Calculations on tetragonal Ruddlesden-Popper Sr$_{3}$Hf$_{2}$O$_{7}$ in I4/mmm, No. 139 (under an applied pressure of 7.5 GPa) with PBE yield a V/N of 14.2 Å3/atom.
Calculations on orthorhombic BaSrZr$_{2}$O$_{6}$ in Cmcm, No. 63 with rigid-ion Morse (force field) yield a V/N of 14.5 Å3/atom.
With PET-MAD-S 1.6 (machine-learned potential), we obtain for tetragonal YInN$_{2}$ in P4/mmm, No. 123 a V/N of 13.7 Å3/atom.
Calculations on trigonal GaY$_{3}$N$_{4}$ in P3m1, No. 156 with LDA (remark: doubtful: it relaxed to a cell whose proportions differ from the given one's by over 8%) yield a V/N of 15.3 Å3/atom.
Calculations on tetragonal Ga$_{5}$NSb$_{4}$ in I$\bar{4}$, No. 82 with PET-MAD-S 1.6 (machine-learned potential) yield a V/N of 24.2 Å3/atom.
Calculations on LaLiH2F2 in R3m (at 8 GPa) with PBEsol yield a V/N of 10.6 Å3/atom.
Calculations on In2PSb in P-4m2 with PBE yield a V/N of 31.2 Å3/atom.
With PBEsol, we obtain for Cd3Se2Te in P3m1 a V/N of 30.2 Å3/atom.
When BaAgAs (P63/mmc) is measured, the volume is 27.32 Å³/atom (diffraction). Calculations on hexagonal BaAgAs in P6$_{3}$/mmc, No. 194 with PBE yield a V/N of 28.9 Å3/atom.
With PET-OMat-S (machine-learned potential), we obtain for tetragonal Pt$_{6}$PbSb in P4/mmm, No. 123 (+0.75% strain applied along the [110] axis) a V/N of 17.4 Å3/atom.
Calculations on tetragonal Cu$_{6}$PtGa in P4/mmm, No. 123 (biaxial ε$_{∥}$ = -2%, (110) plane) with PBE yield a V/N of 12.7 Å3/atom.
In the lab, unstrained MgSc2S4 (Fd-3m) shows a volume of 21.43 Å³/atom (diffraction). With PBEsol, we obtain for magnesium scandium sulfide thiospinel (biaxial ε$_{∥}$ = -3%, (001) plane) a V/N of 20.7 Å3/atom.
With PBE+D3(BJ), we obtain for trigonal SnSSe in P$\bar{3}$m1, No. 164 a V/N of 23.0 Å3/atom.
Measurements on unstrained In2O3 (R-3c) find a volume of 12.61 Å³/atom (diffraction). Calculations on Rh2O3(II)-type indium oxide (biaxial ε$_{∥}$ = +0.5%, (001) plane) with PBE yield a V/N of 12.9 Å3/atom.
Experimentally, unstrained Cu2SnS3 (Cc) has a volume of 20.11 Å³/atom (diffraction). With r2SCAN, we obtain for mohite (dicopper tin trisulfide) (biaxial ε$_{∥}$ = +1.6%, (100) plane) a V/N of 20.4 Å3/atom.
Calculations on trigonal cadmium silicon arsenide (CdSiAs$_{2}$) in P3m1, No. 156 (under an applied pressure of 1 GPa) with LDA yield a V/N of 23.3 Å3/atom.